DFT results

## Li2ClBr [P4/mmm, tetragonal]
HSE06@PBE results
calculated widest band gap in the vicinity of the Fermi level: 6.638 eV
calculated energy gap between occupied and unoccupied states: 6.638 eV

## Li4Zn4AsP3 [P-43m, cubic]
PBEsol+D3 results
calculated widest band gap in the vicinity of the Fermi level: 0.877 eV
calculated energy gap between occupied and unoccupied states: 0.877 eV

## MoWS4 [P-6m2]
PBE0@PBE results
calculated widest band gap in the vicinity of the Fermi level: 2.086 eV
calculated energy gap between occupied and unoccupied states: 2.086 eV
measured: MoWS4 (alloy, P63/mmc): band gap = 1.4 eV (photoluminescence at ambient conditions)

## Hf3SSe5 [P3m1, trigonal], neutral antisite S on the Se sublattice (site 3 of 5), periodic cell with 36 atoms
hybrid DFT (HSE06) results
calculated widest band gap in the vicinity of the Fermi level: 1.147 eV
calculated energy gap between occupied and unoccupied states: 1.147 eV

## Ge3Si3N8 [C2, monoclinic], Sb substituting for Ge (site 1 of 2), site fraction 1/6
DFT-PBEsol results
remark: doubtful: the moment doesn't fit the electron count, so bands are partly filled on this k-mesh
calculated widest band gap in the vicinity of the Fermi level: 1.307 eV
calculated energy gap between occupied and unoccupied states: 0.000 eV

## Sn4S7Se [P1, triclinic], neutral antisite Se on the Sn sublattice (site 3 of 4), periodic cell with 24 atoms
rev-vdW-DF2 results
calculated widest band gap in the vicinity of the Fermi level: 0.768 eV
calculated energy gap between occupied and unoccupied states: 0.768 eV

## Cu2O [Pn-3m], Cl substituting for O, 1 in 8
DFT (LDA) results
calculated widest band gap in the vicinity of the Fermi level: 0.395 eV
calculated energy gap between occupied and unoccupied states: 0.000 eV
measured: undoped Cu2O (cuprite, Pn-3m): band gap = 2.1 eV

## ZrO2 [P42/nmc], Nb substituting for Zr, 1 in 8
DFT-PBEsol results
calculated widest band gap in the vicinity of the Fermi level: 3.428 eV
calculated energy gap between occupied and unoccupied states: 0.000 eV
measured: undoped ZrO2 (tetragonal, P42/nmc): band gap = 5.8 eV

## stishovite (SiO2) [P42/mnm, tetragonal], neutral O vacancy defect, periodic cell with 24 atoms
HSEsol results
calculated widest band gap in the vicinity of the Fermi level: 4.655 eV
calculated energy gap between occupied and unoccupied states: 4.655 eV
measured: undoped SiO2 (P42/mnm): optical gap = 8.75 eV (single crystal, 290 K, optical absorption threshold)

## Al4As3Sb [Pmm2, orthorhombic]
HSE06@PBE results
calculated widest band gap in the vicinity of the Fermi level: 1.497 eV
calculated energy gap between occupied and unoccupied states: 1.497 eV

## gamma-HAlO2 [Cmc21, orthorhombic]
HSEsol results
calculated widest band gap in the vicinity of the Fermi level: 7.027 eV
calculated energy gap between occupied and unoccupied states: 7.027 eV

## 3R-AgInO2
r²SCAN+rVV10 results
calculated widest band gap in the vicinity of the Fermi level: 0.719 eV
calculated energy gap between occupied and unoccupied states: 0.719 eV
measured: optical gap = 2.1 eV (from a Tauc plot, at an unstated temperature, by diffuse reflectance, on a powder)

## BaSrHfTiO6 [F-43m]
DFT-PBEsol results
calculated widest band gap in the vicinity of the Fermi level: 2.367 eV
calculated energy gap between occupied and unoccupied states: 2.367 eV

## MgCdCl4, 2D sheet
GLLB-SC results
calculated widest band gap in the vicinity of the Fermi level: 7.186 eV
calculated energy gap between occupied and unoccupied states: 7.186 eV

## Al3As2Sb [I-4m2, tetragonal], neutral antisite Al on the Sb sublattice, periodic cell with 30 atoms
DFT (r2SCAN) results
calculated widest band gap in the vicinity of the Fermi level: 0.469 eV
calculated energy gap between occupied and unoccupied states: 0.354 eV

## Ca6MnN5 [P63/mcm, hexagonal], neutral F at an interstitial site, periodic cell with 24 atoms
DFT-PBEsol results
calculated widest band gap in the vicinity of the Fermi level: 0.678 eV
calculated energy gap between occupied and unoccupied states: 0.000 eV